DFT results

1. LaBi$_2$O$_4$I (No. 123): HSE06 calculated E$_{gap}$ 2.1 eV
2. Li$_7$Mn$_2$O$_6$F$_3$ (No. 162): r2SCAN+U calculated E$_{gap}$ 2.9 eV
3. YBi$_2$O$_4$I (No. 123): HSE06 calculated E$_{gap}$ 2.3 eV
4. Zn$_2$GeSiN$_4$ (No. 7): r2SCAN+rVV10 calculated E$_{gap}$ 3.2 eV
5. zinc phosphorus triselenide (No. 148): HSE06 calculated E$_{gap}$ 2.1 eV
6. LiWO$_3$(OH)·H$_2$O (No. 4): HSE06 calculated E$_{gap}$ 3.9 eV
7. TaI$_3$F$_6$ (No. 5): r2SCAN+D4 calculated E$_{gap}$ 1.4 eV
8. Hg$_7$Sb$_2$OF$_{14}$ (No. 1): HSE06 calculated E$_{gap}$ 2.9 eV
9. Rb3InP2 (R-3m): r2SCAN+rVV10 calculated E$_{gap}$ 1.2 eV
10. ScFe2P (Fm-3m), start: r²SCAN: GW (G0W0 from r2SCAN) calculated E$_{gap}$ 0.9 eV
11. Ni5Ga6 (P-3m1): r²SCAN calculated E$_{gap}$ 0.0 eV
12. silver bismuth sulphide (No. 166): HSE06 calculated E$_{gap}$ 1.1 eV; vs observed: AgBiS2 (alloy, Fm-3m): band gap 0.79 eV (photothermal deflection spectroscopy)